compound, symmetry, case, measured, functional, remark, result
kotulskite (palladium monotelluride), "P63/mmc, #194", -, volume = 21.17 Å³/atom (diffraction), PET-OMat-S (machine-learned potential), -, average volume per atom 22.0 Å³/atom
strontium hafnium oxide (SrHfO3), "R3c, #161", same cell size and shape as CaHfO3, -, PBEsol, without LO-TO splitting, highest-frequency Γ mode without LO–TO splitting 872 cm^-1